{"compound": "cubic CaMg7Ge4", "space_group": "P-43m", "method": "PET-OMAD-S (machine-learned potential)", "G_VRH [GPa]": 32.26, "VRH-averaged elastic modulus E [GPa]": 78.56, "highest Γ-point phonon frequency of the simulation cell [1/cm]": 294.7, "mixing enthalpy with respect to Fm-3m Mg2Ge and Fm-3m Ca2Ge [meV atom⁻¹]": 10.29, "Poisson's ratio (Hill)": 0.217, "polycrystalline longitudinal elastic wave velocity vl [km s⁻¹]": 5.379}
{"compound": "rhombohedral ordered InP0.75As0.25", "space_group": "R3m", "method": "PET-OMAD-S (machine-learned potential)", "G_VRH [GPa]": 29.85, "VRH-averaged elastic modulus E [GPa]": 77.21, "c11 [GPa]": 109.5, "c12 [GPa]": 42.24, "c13 [GPa]": 35.17, "c33 [GPa]": 116.3}
{"compound": "cubic RuSe2 (ruthenium diselenide)", "space_group": "Pa-3", "system": "at 4.5 GPa", "method": "PET-OMAD-S (machine-learned potential)", "G_VRH [GPa]": 108.0, "VRH-averaged elastic modulus E [GPa]": 266.8, "c11 [GPa]": 350.1, "c12 [GPa]": 77.56, "c44 [GPa]": 92.32, "Poisson's ratio (Hill)": 0.236}
{"compound": "Pt2CuAl", "space_group": "P3m1", "method": "EAM (force field)", "G_VRH [GPa]": 46.75, "VRH-averaged elastic modulus E [GPa]": 127.8, "c11 [GPa]": 264.9, "c12 [GPa]": 162.4, "c13 [GPa]": 108.7, "c33 [GPa]": 195.3}
{"compound": "hexagonal Rh3Ni", "space_group": "P-6m2", "method": "PET-OMAD-S (machine-learned potential)", "G_VRH [GPa]": 114.2, "VRH-averaged elastic modulus E [GPa]": 300.8, "c11 [GPa]": 468.6, "c12 [GPa]": 168.7, "c13 [GPa]": 188.1, "c33 [GPa]": 428.3}
{"compound": "rhombohedral AgHF2 (silver hydrogen fluoride)", "space_group": "R-3m", "method": "PET-OMAD-S (machine-learned potential)", "G_VRH [GPa]": 3.82, "VRH-averaged elastic modulus E [GPa]": 11.16, "c11 [GPa]": 50.37, "c12 [GPa]": 43.69, "c13 [GPa]": 49.49, "c33 [GPa]": 74.50}
{"compound": "NiAs-type PtSn", "system": "at 6 GPa", "method": "PET-OMAD-S (machine-learned potential)", "G_VRH [GPa]": 49.01, "VRH-averaged elastic modulus E [GPa]": 134.0, "c11 [GPa]": 206.3, "c12 [GPa]": 157.7, "c13 [GPa]": 118.6, "c33 [GPa]": 327.1}
{"compound": "rock-salt caesium fluoride", "system": "at 3 GPa", "method": "PET-OMAD-S (machine-learned potential)", "G_VRH [GPa]": 12.52, "VRH-averaged elastic modulus E [GPa]": 33.98, "c11 [GPa]": 78.88, "c12 [GPa]": 20.12, "c44 [GPa]": 6.47, "Poisson's ratio (Hill)": 0.357, "lab value": "CsF (Fm-3m) at ambient pressure: Poisson's ratio 0.318 (Voigt-Reuss-Hill average of Haussühl's measured elastic constants); CsF (NaCl structure, Fm-3m) at ambient pressure: shear modulus 9.61 GPa (polycrystal, 298 K, Voigt-Reuss-Hill average of single-crystal constants, from single-crystal elastic constants), Young's modulus 25.41 GPa (polycrystal, 298 K, Voigt-Reuss-Hill average of single-crystal constants, from single-crystal elastic constants), C11 44.06 GPa (single crystal, 298 K, adiabatic, ultrasonic), C12 13.8 GPa (single crystal, 298 K, adiabatic, ultrasonic), C44 7.03 GPa"}
{"compound": "low cristobalite (silicon dioxide)", "method": "DFT-PBEsol", "G_VRH [GPa]": 39.70, "VRH-averaged elastic modulus E [GPa]": 60.67, "relative total energy (P3121 phase taken as zero) [meV atom⁻¹]": -1.52, "Poisson's ratio (Hill)": -0.236, "polycrystalline longitudinal elastic wave velocity vl [km s⁻¹]": 5.476, "lab value": "shear modulus 39.1 GPa (Hill average of Brillouin-scattering elastic constants), Young's modulus 65.17 GPa (α-cristobalite, 298 K, isotropic aggregate average from single-crystal elastic constants), Poisson's ratio -0.164 (single crystal, Brillouin scattering); SiO2 (P3121): longitudinal speed of sound 6.048 km/s (295 K, Voigt-Reuss-Hill average of measured elastic constants)"}
{"compound": "cubic Re3Ga", "space_group": "Pm-3n", "method": "PET-OMAD-S (machine-learned potential)", "G_VRH [GPa]": 78.31, "VRH-averaged elastic modulus E [GPa]": 215.7, "c11 [GPa]": 503.6, "c12 [GPa]": 187.4, "c44 [GPa]": 46.88, "Poisson's ratio (Hill)": 0.377}
{"compound": "rhombohedral ordered Ga0.5Al0.5N", "space_group": "R3m", "system": "-0.5% uniaxial strain along [1-100]", "method": "DFT-PBEsol", "G_VRH [GPa]": 111.2, "VRH-averaged elastic modulus E [GPa]": 280.9, "ΔE vs. the undeformed cell [meV atom⁻¹]": 0.283, "uniaxial tensile stress (negative in compression) [GPa]": -1.448, "Poisson's ratio (Hill)": 0.263}
{"compound": "cubic F2Pb", "space_group": "Fm-3m", "method": "DFT-PBEsol", "G_VRH [GPa]": 24.12, "VRH-averaged elastic modulus E [GPa]": 65.56, "c11 [GPa]": 113.2, "c12 [GPa]": 59.44, "c44 [GPa]": 22.45, "lab value": "shear modulus 22.43 GPa (fluorite, 298 K, Hill average of single-crystal elastic constants, resonance), Young's modulus 60.6 GPa (β), C11 88.8 GPa (cubic, single crystal, 300 K), C12 47.2 GPa (cubic, single crystal, 300 K), C44 24.54 GPa (cubic, single crystal, 300 K)"}